GAM predicts that the Pt_Zn defect in ZnTe (sublattice concentration 1/16) (remark: doubtful) has an energy of substitution of 1.47 eV.
r²SCAN-L gives the (110) surface plane of La3Pd2Au3 (space group Cmcm, #63) (film 7.7 angstroms in thickness) an average DOS within approximately ±0.2 eV of the Fermi level of 0.679 states/eV per atom.
hybrid DFT (HSE06) predicts that the Li_Sb defect in rhombohedral Sb (sublattice concentration 1/32) has an average DOS within approximately ±0.4 eV of the Fermi level of 0.204 states/eV per atom.
TM predicts that the Ag_Mg defect in Mg2ScPd2 (space group P-3m1, #164) (sublattice concentration 1/12) (remark: doubtful: it includes the strain energy of another functional's geometry) has an energy of substitution of 0.49 eV.
DFT-LDA gives the (001) surface plane of CsAgTeS3 (space group P21/c, #14) (film 8.2 angstroms in thickness) an E_vac − E_CBM of 3.07 eV.
DFT (PBEsol) predicts that the (110) surface plane of AgInSn (space group F-43m, #216) (film 4.7 angstroms in thickness) has a surface formation energy of 0.63 J/m^2.
hybrid DFT (HSE06) gives ScNbO4 (space group Pnc2, #30) a calculated band-gap energy of 4.89 eV. Experiment gives ScNbO4 (monoclinic wolframite-type, P2/c) a band gap of 4.8 eV (powder, UV-vis diffuse reflectance).
rVV10 gives PdAl2 (space group Fm-3m, #225) (remark: doubtful) an average DOS within approximately ±0.4 eV of the Fermi level of 0.346 states/eV per atom.
SOGGA gives V9W (space group P21/m, #11) an average DOS within approximately ±0.4 eV of the Fermi level of 1.502 states/eV per atom.
DFT (r2SCAN) predicts that the (100) surface plane of perovskite NaCoF3 (film 11.2 angstroms in thickness) (remark: not the ground state) has a calculated band-gap energy of 1.57 eV.
BEEF-vdW predicts that the (001) surface plane of AuBiAs (space group P213, #198) (film 9.8 angstroms in thickness) has an average DOS within approximately ±0.2 eV of the Fermi level of 0.327 states/eV per atom.
r²SCAN+SOC predicts that the Cd_Au defect in BaAuCu (space group P-6m2, #187) (sublattice concentration 1/8) (remark: doubtful: it includes the strain energy of another functional's geometry) has an energy of substitution of 1.04 eV.